Simulation summary

## BaSrHf2O6 [R3m], cell parameters taken from BaSrTi2O6
hybrid DFT (HSE06) results
calculated bandgap: 5.48 eV

## Ni2CuIn4 [R-3m]
DFT (r2SCAN) results
single-crystal elastic constant C33: 107.8 GPa
single-crystal elastic constant C44: 32.79 GPa
Poisson's ratio ν_H in the Hill approximation: 0.373
polycrystalline P-wave velocity: 3.840 km/s
speed of sound (shear waves, polycrystal): 1.726 km/s
Debye temperature from elastic wave velocities: 218.2 K

## BeHg3S4 [P-43m]
PET-MAD-S 1.6 (machine-learned potential) results
V/N: 22.5 Å³/atom

## Pb3GeTeSSe2 [C2/m]
WC results
remark: doubtful: it includes the strain energy of another functional's geometry
heat of formation: -0.45 eV/atom

## CuAgZnBr4 [P1], P1 site ordering, fraction of unlike pairs = 67%
r2SCANh results
remark: doubtful: it includes the strain energy of another functional's geometry
relative energy vs. P222 ordering: 14.06 meV atom⁻¹

## TiFe2In [P4/mmm]
PBEsol+DMFT results
calculated bandgap: 0.00 eV

## Mo3PtS7Te [Pm]
DFT (LDA) results
remark: doubtful: it includes the strain energy of another functional's geometry
heat of formation: -0.77 eV/atom

## NbRuIrCu [Pmmm], (001) in-plane biaxial strain of -1.2%
rMGGAC results
near-Fermi-level density of states (DOS, window half-width ≈ 0.2 eV): 0.893 states/eV per atom
mean carrier speed at the Fermi energy: 2.808 10⁵ m/s

## Mg3InTe4 [Cmmm]
PBEsol+SOC results
near-Fermi-level density of states (DOS, window half-width ≈ 0.2 eV): 0.180 states/eV per atom

## GeCl3F3Si [C2/m]
r2SCAN+D3(BJ) results
heat of formation: -1.86 eV/atom

## Mn2CoN [P-6m2]
RPA@PBEsol results
remark: doubtful: it includes the strain energy of another functional's geometry
heat of formation: -0.13 eV/atom

## Sc3As2Se [P-3m1]
DFT (r2SCAN) results
near-Fermi-level density of states (DOS, window half-width ≈ 0.2 eV): 0.283 states/eV per atom

## La3Y2GaO9 [P3m1]
MACE-MPA-0+D3(BJ) (machine-learned potential) results
heat of formation: -3.28 eV/atom

## TaMo3 [Immm]
r2SCAN+SOC results
near-Fermi-level density of states (DOS, window half-width ≈ 0.2 eV): 0.425 states/eV per atom

## Fe2RhMn3Ni2 [R3m]
DFT (r2SCAN) results
near-Fermi-level density of states (DOS, window half-width ≈ 0.2 eV): 0.821 states/eV per atom
spin polarization around the Fermi energy: -22.12 %
largest local spin magnetic moment μ_spin: 3.755 Bohr magnetons

## Li3NbS2Se2 [Cmm2]
hybrid DFT (HSE06) results
maximum first-shell Nb–neighbour separation r_max: 2.391 Å

## Ba2FeNbO6 [Fm-3m]
DFT (r2SCAN) results
ρ_calc: 6.459 g/cm³
mean NN distance: 2.180 Å
cell parameter a: 8.114 Å
closest interatomic contact involving iron: 2.055 Å

## YPd5Se [P4/mmm], [001] axis strained by +3%, remaining dimensions unchanged
hybrid DFT (HSE06) results
calculated bandgap: 0.00 eV

## C8H7SbO2 [P2_1]
r2SCAN+D3(BJ) results
avg. 1NN shell distance (Sb site): 1.717 Å

## Pb3ZnSe2Te2 [Pmm2]
DFT (PBEsol) results
Debye temperature from elastic wave velocities: 176.4 K

## GaNbF8 [Cmmm]
r2SCAN+D3(BJ) results
absorption edge at α = 10 μm⁻¹: 5.966 eV
reflectance (589 nm): 6.249 %
real refractive index (589 nm): 1.667
extinction coefficient κ (λ = 589 nm): 0.000
real refractive index (193 nm): 2.528
extinction coefficient κ (λ = 193 nm): 0.646

## C14H18Ag2Cl4N2 [C2/m], -1.5% biaxial strain in the (001) plane
rVV10 results
remark: doubtful: the gap is so narrow that the bands may be inverted
m_e*: 1.18 m_e

## Ba3Ni2O5 [Cmmm]
DFT (r2SCAN) results
heat of formation: -2.08 eV/atom

## Al7P4Sb3 [R3m]
DFT (r2SCAN) results
calculated bandgap: 0.47 eV

## IrCo3 [Imm2], (001) in-plane biaxial strain of +0.8%
DFT (PBEsol) results
maximum first-shell Co–neighbour separation r_max: 2.593 Å
strain component in the direction normal to (001): -0.562 %

## In2Si2O7 [Fd-3m], (001) in-plane biaxial strain of +1%
DFT (r2SCAN) results
V/N: 9.7 Å³/atom
expt.: unstrained In2Si2O7 (C2/m): volume = 11.89 Å³/atom (300 K, diffraction)

## Zr3P [I-4]
BEEF-vdW results
V/N: 19.8 Å³/atom

## Sc2IrNi2Pt [C2/c]
DFT (PBEsol) results
heat of formation: -0.75 eV/atom

## WVSTe3 [P3m1]
r2SCAN+rVV10 results
heat of formation: -0.40 eV/atom

## CeAsSb [P4/nmm]
TM results
V/N: 24.5 Å³/atom

## TiGe2SiO8 [Cmmm]
AM05 results
m_e*: 1.25 m_e

## C6Cl4O2 [P21/c], +1.5% biaxial strain in the (001) plane, other dimensions held
rVV10 results
remark: doubtful
orientationally averaged effective hole mass (harmonic average): 2.425 m_e